Computed values

FePtB (Ima2); MACE-MPA-0 (machine-learned potential); atomic volume: 11 Å³/atom
In2Al3NAs4 (Cm); GGA-PBE; atomic volume: 23 Å³/atom
SrCaO2 (R-3m), at 4 GPa; GGA-PBEsol; atomic volume: 15 Å³/atom
BaSrNb2O6 (P4/mmm), at 20 GPa; GGA-PBEsol; atomic volume: 12 Å³/atom
KSbP2 (Fd-3m); DFT-LDA; atomic volume: 45 Å³/atom
GaAl2As3 (I-4m2); PBEsol+D3(BJ); atomic volume: 22 Å³/atom
SnSi3 (P-4m2); r2SCAN meta-GGA; atomic volume: 23 Å³/atom
MnP-type WP (Pnma), +1% uniaxial strain along [100]; PET-MAD-S 1.6 (machine-learned potential); atomic volume: 15 Å³/atom; vs experimental value: unstrained WP (Pnma): volume = 14.39 Å³/atom (diffraction)
Hg3Zn5Se8 (Pm), +1% biaxial strain in the (001) plane; DFT-LDA; atomic volume: 24 Å³/atom
Ga4Al4P7As (P3m1), -1% uniaxial strain along [0001]; PET-OMAD-S (machine-learned potential); atomic volume: 20 Å³/atom
PdNiSi2 (Pmn21); GGA-PBE; atomic volume: 14 Å³/atom
In2Bi (P6/mmm); DFT-LDA (remark: doubtful: it relaxed to a cell whose proportions differ from the given one's by over 8%); atomic volume: 27 Å³/atom
Ru2Rh3CoAl6 (Pmmm), -2% uniaxial strain along [001]; GGA-PBE; atomic volume: 13 Å³/atom
NiPd (P63/mmc); MACE-MPA-0 (machine-learned potential); atomic volume: 13 Å³/atom
Sb2WO6 (Aea2), +4.5% biaxial strain in the (010) plane; GGA-PBEsol; atomic volume: 14 Å³/atom; vs experimental value: unstrained Sb2WO6 (P-1): volume = 14.04 Å³/atom (295 K, diffraction)
Pb4S3Se (Cmmm), +1.5% biaxial strain in the (001) plane; PET-OMat-S (machine-learned potential); atomic volume: 28 Å³/atom
HfTi3Se5O3 (Pmm2); SevenNet-l3i5 (machine-learned potential); atomic volume: 20 Å³/atom
Ni4SiGe3 (Pm), -0.8% biaxial strain in the (100) plane; PET-OMAD-S (machine-learned potential); atomic volume: 13 Å³/atom
In3Al3N4As2 (P3m1); DFT-LDA; atomic volume: 16 Å³/atom
InGaP2 (Pmn21); GFN1-xTB (tight binding); atomic volume: 24 Å³/atom
TaAs (I41md); GGA-PBEsol; atomic volume: 17 Å³/atom
α-PbO2-type SnO2 (Pbcn); GGA-PBEsol; atomic volume: 12 Å³/atom; vs experimental value: SnO2 (P42/mnm): volume = 11.92 Å³/atom (diffraction)
In3AlP4 (P3m1); MACE-MPA-0 (machine-learned potential); atomic volume: 25 Å³/atom
CoNi3Cu2Sn2 (Pm), +0.8% biaxial strain in the (010) plane; GGA-PBEsol; atomic volume: 13 Å³/atom
LiFe6Ga4 (R-3m), -3% biaxial strain in the (0001) plane; GGA-PBEsol; atomic volume: 12 Å³/atom
tantala (Pmm2), -0.8% biaxial strain in the (001) plane; SevenNet-l3i5 (machine-learned potential); atomic volume: 13 Å³/atom; vs experimental value: unstrained Ta2O5 (Pmmm): volume = 12.73 Å³/atom (diffraction)
niobium phosphide (I41md); GGA-PBEsol; atomic volume: 16 Å³/atom
Hf3Zr2C2N3 (Cm), +1.5% biaxial strain in the (100) plane; GGA-PBE; atomic volume: 12 Å³/atom
CsAgF2 (P4/mmm); r2SCAN+D3(BJ); atomic volume: 21 Å³/atom
bismuth sodium titanate (P4mm); MACE-MPA-0 (machine-learned potential) (remark: doubtful: it relaxed to a cell whose proportions differ from the given one's by over 8%); atomic volume: 14 Å³/atom
LaSb2AlO6 (R3), at 7.5 GPa; GGA-PBEsol; atomic volume: 13 Å³/atom
WMo7 (P2/m), +1.2% biaxial strain in the (100) plane; PET-MAD-S 1.6 (machine-learned potential); atomic volume: 16 Å³/atom